Calculated properties

Cu₃AgGe₂S₄Te₂ (P1) by r2SCAN+D3(BJ) -> electron effective mass 0.13 electron masses
Ba2LuZrO6 (C2/m) by PBEsol -> volume 15.0 Å³ per atom
ordered Ta₀.₅Nb₁.₅Se (P4mm), ε_biax = +3% in the (001) plane by vdW-DF3-opt2 -> volume 19.5 Å³ per atom
Sr4P2BrI (R-3m) by HSE06 -> volume 33.5 Å³ per atom
ZrTiCo2Cu2In2 (P-4m2), -0.8% biaxial strain in the (110) plane by HSE12s+SOC -> density of states within about 0.2 eV of the Fermi level 0.409 states/eV per atom, energy relative to the unstrained cell 1.025 meV/atom, mean in-plane stress, positive in tension -1.283 GPa
Au₂As (Fm3̄m) by HSE06 -> volume 20.1 Å³ per atom
ordered Mg₀.₂₅Zn₀.₇₅O (P4̄3m) by HSE06 -> computed band gap 3.04 eV; vs experiment: Mg0.25Zn0.75O (alloy, P63mc): band gap 3.83 eV (film, optical absorption)
wurtzite aluminium phosphide, under 1 GPa pressure by r²SCAN -> volume 20.3 Å³ per atom
Mn₂FeSi (F4̄3m) by PBEsol (remark: not the ground state; doubtful) -> lowest optical phonon at the zone centre (negative if imaginary) 265.1 cm⁻¹
Nb8Mn (I4/mmm) by PBEsol -> lowest optical phonon at the zone centre (negative if imaginary) 100.3 cm⁻¹
In₄Bi (P3̄m1), +1.6% [11̄00] uniaxial strain, lateral dimensions fixed by PBEsol -> lowest optical phonon at the zone centre (negative if imaginary) 19.91 cm⁻¹
Ga4GeSb2Te (I-42m) by PBEsol -> formation energy -0.14 eV per atom
PtCd₅ (Cmmm) by HSE06 -> volume 19.6 Å³ per atom
SrCu₂O₂ (I4₁/amd), -2% [001] uniaxial strain by HSE03 -> computed band gap 2.99 eV; vs experiment: unstrained SrCu2O2 (tetragonal, I41/amd): optical gap 3.3 eV (direct, approximate)
ordered ZnS₀.₅Se₀.₅ (I4̄2d) by r²SCAN -> density 4.760 g/cm³, mean distance to the nearest neighbour 2.368 Å, lattice constant a 5.527 Å, lattice constant c 11.04 Å, mean distance from Zn to its 4 nearest neighbours 2.394 Å
CrCoPt₂ (P4/mmm) by HSE06 (remark: doubtful: the cell isn't fully relaxed) -> computed band gap 0.00 eV
Ti₂SnS₃Se₃ (P3m1) by r2SCAN+D3(BJ) -> lowest optical phonon at the zone centre (negative if imaginary) 23.28 cm⁻¹
LaNiSb (P63/mmc) by LDA -> formation energy -0.89 eV per atom
Na2HgS2 (I4/mmm) by LDA -> computed band gap 1.51 eV
Ba₂Bi₂O₇ (Imma) by HSE06 -> computed band gap 1.56 eV
Sr₂CN₂F₂ (P3̄m1), -0.5% [11̄00] uniaxial strain by HISS -> computed band gap 5.59 eV
Pd₃CuAg₂O₆ (P2/m) by PBEsol -> density of states within about 0.4 eV of the Fermi level 0.428 states/eV per atom, shear modulus (Hill average) 24.46 GPa, Young's modulus (Hill average) 69.62 GPa, Poisson's ratio (Hill average) 0.423, longitudinal speed of sound in a polycrystal 4.928 km/s, transverse speed of sound in a polycrystal 1.799 km/s
ordered Cs₀.₅Rb₀.₅HBr₂ (I422) by vdW-DF3-opt2 -> computed band gap 4.38 eV
SrPtNi (Imma) by SevenNet-0 (machine-learned potential) -> lowest optical phonon at the zone centre (negative if imaginary) 61.21 cm⁻¹